Calculated properties

We ran N12 on SrHfO3 in Cmcm (on the lattice of SrPtO3) and found that its mean high-frequency relative permittivity is 4.295 and its isotropically averaged refractive index n(λ → ∞) is 2.072.
We ran DFT-r2SCAN on HgSr2O2Cl2 in C2/m, monoclinic (+1% equibiaxial strain in (001), other strain components zero) and found that its nearest-neighbor distance averaged over all atoms is 2.445 Å.
When CaO3 in Aea2, orthorhombic is calculated with SevenNet-0 (machine-learned potential), the enthalpy of formation is -1.44 eV atom⁻¹.
We ran MACE-MPA-0 (machine-learned potential) on NiMn3Lu2Si4 in C222, orthorhombic and found that its mean atomic volume is 15.2 A^3/atom.
When In2Al2N3Sb in Cm is calculated with PET-MAD-S 1.6 (machine-learned potential) (remark: without LO-TO splitting), the maximum zone-center phonon frequency (no LO-TO splitting) is 688 cm^-1.
We ran DFT-r2SCAN on InLaNa2Te4 in P2/m, monoclinic and found that its mass per unit volume is 5.118 g/cm3, its nearest-neighbor distance averaged over all atoms is 3.131 Å, its lattice parameter along the a axis is 7.806 Å, its b-axis length is 4.451 Å, its unit-cell edge length c is 7.997 Å and its conventional unit cell angle β is 109.0 °.
We ran PET-MAD-S 1.6+D3(BJ) (machine-learned potential) on BaCu2GeSe4 in I222 (-1.5% biaxial strain in the (001) plane) and found that its mean atomic volume is 24.8 A^3/atom.
When Ag3PS4 in Pmn2_1, orthorhombic (under biaxial strain of +0.5% in the (100) plane) is calculated with DFT-r2SCAN, the lattice parameter along the a axis is 7.594 Å, the b-axis length is 6.944 Å, the unit-cell edge length c is 6.543 Å, the mass per unit volume is 4.648 g/cm3, the nearest-neighbor distance averaged over all atoms is 2.238 Å and the shortest S–X distance (X in the first shell) is 2.048 Å. In experiments on Ag3PS4 (Pmn21), a = 7.647, b = 6.858, c = 6.506 Å (diffraction, on the paper's own axes).
When AuCaAs in P6_3mc, hexagonal is calculated with PET-MAD-S 1.6 (machine-learned potential) (remark: doubtful), the bulk modulus is 62 GPa.
We ran DFT-r2SCAN on HfNi5 in Cmmm (on the lattice of HfPd5) and found that its minimum optical phonon frequency ω_min at the Γ point (imaginary modes negative) is 17.72 cm^-1.
We ran DFT-r2SCAN on HfCoGa5 in P4/mmm and found that its ab-plane electron-phonon resistivity at 300 K is 12.65 uOhm cm, its phonon-limited resistivity along the c axis at 300 K is 37.52 uOhm cm, its λ is 0.377 and its average distance an electron travels between collisions at 300 K is 8.627 nm.
When SrAgSn in P63/mmc is calculated with r²SCAN+SOC (remark: doubtful: it relaxed to a cell whose proportions differ from the given one's by over 8%), the enthalpy of formation is -0.51 eV atom⁻¹.
When In6PAs4Sb in Pmm2, orthorhombic is calculated with DFT-r2SCAN (remark: doubtful: the gap is so narrow that the bands may be crossed or inverted), the calculated band-gap energy is 0.02 eV.
We ran DFT-HSE06 on Sn4Ni in I4/mmm, tetragonal and found that its calculated band-gap energy is 0.00 eV.
When Y2Si2CN6 in Immm is calculated with DFT-r2SCAN, the calculated band-gap energy is 0.93 eV.
When PdRhO2 in R-3m, rhombohedral (-3% axial strain along [11-20] at fixed cross-section) is calculated with OFR2, the density of states N(E) averaged over approximately EF ± 0.2 eV is 0.147 states/eV per atom, the total energy per atom referenced to zero strain is 8.418 meV/atom and the stress along the uniaxial loading direction (positive for tension) is -7.555 GPa.